Computed values

- Mn₃Fe₄Ni (space group C2/m): PBEsol Ni-site bond length averaged over the 8 nearest neighbours 2.424 Å
- bismuth cobaltite (BiCoO₃) (space group P4mm), at 5 GPa: PBEsol (remark: doubtful) density of states within about 0.2 eV of the Fermi energy 0.504 states/eV per atom
- silica (SiO₂) (space group C2): PBE calculated band gap 5.66 eV; vs observed: SiO2 (phase not stated): band gap = 9.0 eV (300 K)
- MnFePt₂ (space group Pmmm), -0.8% uniaxial strain along [010]: PBE mean atomic volume 14.2 A^3/atom
- BaMnAsCl (space group Cm), +3.6% biaxial strain in the (001) plane, other dimensions held: HSE06 largest atomic spin magnetic moment 4.468 μB
- copper dialuminide (CuAl₂) (space group I4/mmm), +2.4% biaxial strain in the (001) plane: PBEsol density of states within about 0.2 eV of the Fermi energy 0.376 states/eV per atom, ⟨v_F⟩ 10.91 10⁵ m/s, E(ε) − E(0) 8.534 meV atom⁻¹, average in-plane stress (tensile positive) 3.810 GPa
- CuAu-type copper indium diselenide, at 2 GPa: PET-MAD-S 1.6 (machine-learned potential) (remark: without LO-TO splitting) highest optical phonon frequency at Γ 214 cm^-1; vs observed: CuInSe2 (I-42d) at ambient pressure: highest zone-centre phonon = 212 cm⁻¹ (unpolarised far-infrared reflectivity)
- MgSnO3 (space group C2/m): PBE calculated band gap 2.00 eV; vs observed: MgSnO3 (phase not stated): optical gap = 3.38 eV (film, direct allowed, spray-deposited from 1:1 Mg:Sn solution, annealed at 500 C, Tauc plot)
- SnZnS2, sheet: GLLB-SC hole effective mass m_h* harmonically averaged over directions 2.160 m_e
- InAlO₃ (space group R32): PBE G_VRH 83.67 GPa, Hill Young's modulus E_H 218.3 GPa, C11 330.0 GPa, C12 157.4 GPa, C13 108.2 GPa
- ScGaAl₂N₄ (space group P3m1), -1.5% biaxial strain in the (0001) plane: PBEsol mean atomic volume 11.4 A^3/atom
- TaNbSi₂C₄ (space group P3m1), P3m1 order with 10% unlike pairs: r2SCAN (remark: doubtful: it includes the strain energy of another functional's geometry) formation enthalpy -0.08 eV atom⁻¹
- MgAl (space group R3̄m): SCAN formation enthalpy 0.02 eV atom⁻¹
- SnZnSe₂ (space group P4mm), on the lattice of SnZnS2: MS2 calculated band gap 0.00 eV
- Al₃B₅As₈ (space group Pm): SevenNet-0 (machine-learned potential) (remark: doubtful: it includes the strain energy of another functional's geometry) formation enthalpy 0.09 eV atom⁻¹
- Sn₂GeSi₅ (space group Pm): LDA formation enthalpy 0.13 eV atom⁻¹